Computed values

## Fr3KBrCl3 in No. 38
r²SCAN results
enthalpy of formation: -2.12 eV atom⁻¹

## NbNiB2 in No. 62, (001) surface, 8.1 Å film
GGA-PBEsol results
density of electronic states g(E) within roughly 0.2 eV on either side of the Fermi level: 0.599 states/eV per atom

## ZnCd5Se3S3 in Pm
PET-MAD-S 1.6 (machine-learned potential) results
enthalpy of formation: -0.81 eV atom⁻¹

## ordered TaPtSe2.5Te1.5 in No. 156, phosphorus replacing selenium (site 5 of 5), 1 in 20
rVV10 results
density of electronic states g(E) within roughly 0.4 eV on either side of the Fermi level: 0.469 states/eV per atom

## Mn4Ir7Ge6 in No. 229, rhenium replacing manganese, 1 in 8
HSE results
remark: not the ground state; doubtful: it includes the strain energy of another functional's geometry
substitutional energy: 2.33 eV

## MgPd2Ag in No. 123
rev-vdW-DF2 results
density of electronic states g(E) within roughly 0.4 eV on either side of the Fermi level: 0.352 states/eV per atom

## Ta5NbMo6 in No. 71
GGA-PBEsol results
theoretical band gap: 0.00 eV

## purple plague (AuAl2) in No. 225, magnesium replacing aluminum, 1 in 32
GGA-PBEsol results
remark: doubtful
substitutional energy: 0.07 eV

## H6NC2OCl in P21/m, P substituting for C (next to 3 H), 1 in 8
LDA results
total spin magnetic moment of the cell: 1 Bohr magnetons
largest single-site spin moment (m_max): 0.456 Bohr magnetons

## Co2PtNi2Al3 in No. 65, neutral cobalt vacancy, 32-atom cell, from the pure elements
PET-OMat-S (machine-learned potential) results
formation energy: 0.65 eV

## Ta3Al in No. 63, (001) surface, 9.3 Å film
LDA results
theoretical band gap: 0.00 eV
lab value: bulk Ta3Al (phase not stated): band gap = 0 eV (metallic, no gap)

## InAu2Sb in No. 6
v2-sregTM results
density of electronic states g(E) within roughly 0.4 eV on either side of the Fermi level: 0.402 states/eV per atom

## CsCl-type RuAl
r²SCAN results
density of electronic states g(E) within roughly 0.4 eV on either side of the Fermi level: 0.737 states/eV per atom

## ordered Sr2Al0.5Ga2.5 in No. 38
r²SCAN results
density of electronic states g(E) within roughly 0.4 eV on either side of the Fermi level: 0.530 states/eV per atom
modulus of rigidity (Hill average): 28.65 GPa
E_VRH: 69.18 GPa
Hill-averaged Poisson ratio: 0.207
longitudinal sound speed in the polycrystalline material: 4.261 km s⁻¹
transverse wave speed cT in a polycrystalline solid: 2.589 km s⁻¹

## Hg3Zn3Se2Te4 in No. 25
HSE results
theoretical widest DOS gap near the Fermi level EF: 0.627 eV
theoretical electronic gap between occupied and empty levels: 0.627 eV

## TeAsI in No. 12, antimony replacing arsenic, 1 in 12
LDA results
remark: doubtful: it includes the strain energy of another functional's geometry
substitutional energy: -0.25 eV

## NiSe in P42/mnm, (101) surface, 9.3 Å film
GGA-PBEsol results
density of electronic states g(E) within roughly 0.2 eV on either side of the Fermi level: 0.853 states/eV per atom

## ordered Zr0.6Ti0.4S2 in No. 12
r²SCAN+D3(BJ) results
atomic volume: 21.3 Å³ per atom

## Pt3Ni2CuAl9 in No. 156, gold replacing platinum (site 1 of 3), 1 in 9
r²SCAN+rVV10+SOC results
density of electronic states g(E) within roughly 0.4 eV on either side of the Fermi level: 0.190 states/eV per atom

## Fr2NaFeCl6 in No. 225, neutral interstitial oxygen, 30-atom cell
r²SCAN results
largest displacement magnitude among host-lattice atoms: 0.304 Å

## K6CdTe4 in No. 186
PBEsol+D3 results
theoretical widest DOS gap near the Fermi level EF: 1.349 eV
theoretical electronic gap between occupied and empty levels: 1.349 eV
lab value: band gap = 2.51 eV (powder, optical)

## KTlSe3 in No. 36, (110) surface, 6.0 Å film
WC results
remark: doubtful: it includes the strain energy of another functional's geometry
E_surf: 0.25 J/m²

## YRh2Ga2 in No. 67, tin replacing gallium (4-fold site), 1 in 12
GGA-PBEsol results
substitutional energy: 0.33 eV

## RbAgH2Br4 in No. 23, (010) surface, 12.1 Å film
HSE results
theoretical min. direct gap: 4.413 eV

## CrS2 in No. 160, neutral chromium vacancy, 48-atom cell
LDA results
total spin magnetic moment of the cell: 3.998 Bohr magnetons
largest single-site spin moment (m_max): 0.545 Bohr magnetons

## FrCoBr3 in P63/mmc
HSEsol results
theoretical widest DOS gap near the Fermi level EF: 2.520 eV
theoretical electronic gap between occupied and empty levels: 2.520 eV
largest single-site spin moment (m_max): 2.642 Bohr magnetons

## orthorhombic CuGeO3 in Pmma
MVS results
remark: not the ground state; doubtful: the run may have ended in a false, metastable or unconverged electronic or spin state
largest single-site spin moment (m_max): 0.007 Bohr magnetons

## CsCl2 in I4/mmm
LDA results
remark: doubtful: it includes the strain energy of another functional's geometry
enthalpy of formation: -1.53 eV atom⁻¹

## ordered In0.75Al0.25As in No. 38
LAK results
remark: doubtful: it includes the strain energy of another functional's geometry
enthalpy of formation: -0.45 eV atom⁻¹

## Cu2VS4, phosphorus replacing sulfur in a sheet, 1 in 16
vdW-DF-cx results
density of electronic states g(E) within roughly 0.4 eV on either side of the Fermi level: 0.367 states/eV per atom

## YSc2N3 in No. 63, (100) surface, 5.7 Å film
r²SCAN results
E_surf: 1.66 J/m²

## WTe2, selenium replacing tellurium in a sheet, 4.17% Se
HISS+SOC results
ionization potential: 4.81 eV